First-principles data

Crystal	Symmetry	Case	Functional	Remark	Result	experiment
beta-GaS	P63/mmc	(0001) surface, ending in S over Ga, from the bulk band edges	r2SCAN+rVV10	-	IP 5.81 eV	GaS (P63/mmc): ionisation energy 6.5 eV (ultraviolet photoemission in ultrahigh vacuum)
B2CsO6Ta	Pmn21	point defect Ti_Ta, growth conditions most conducive to defect formation	r2SCAN with HSE06 band edges	further charges may be stable	E_form (E_F at midgap) 0.65 eV	-
cubic AsGa	-	Be_Ga–O_As	HSE	the host may rearrange around Be_Ga–O_As(-2); shallow levels aren't counted	minimum stable charge -2 e	-
BeGeP2	I-42d	point defect O_P	r2SCAN with HSE06 band edges	-	unpaired-spin count for q = +1 0.00; unpaired-spin count for q = 0 1; unpaired-spin count for q = -1 0.00	-
Ba3SrNb2O9	P-3m1	(01-11) surface, ending in Ba over O, from the bulk band edges	HSE	-	IP 4.74 eV	-
luzonite-type AlAs4Ga3 (1 1 0)	-	terminated by GaAlAs2 over Ga2As2, from the bulk band edges	HSE	-	EA 3.75 eV	-
Na2O11Ta4	R-3c	point defect Na_i, growth conditions most conducive to defect formation	r2SCAN with HSE06 band edges	further charges may be stable	E_form (E_F at midgap) 0.36 eV	-
Si2ON2	Cmc21	P on N's site	DD-RSH-CAM	further charges may be stable	no-phonon line energy for electron trapping by the defect in charge state +1 6.27 eV; Franck–Condon shift for electron capture at charge +1 1.12 eV; average vibrational quantum for electron capture by a centre of charge +1 79 meV; lower bound on the HR factor for electron capture at charge +1 14.2; classical NMP barrier (e⁻ capture, initial charge state +1) 5.95 eV; vertical emission energy for radiative electron capture by the +1 state 5.16 eV	-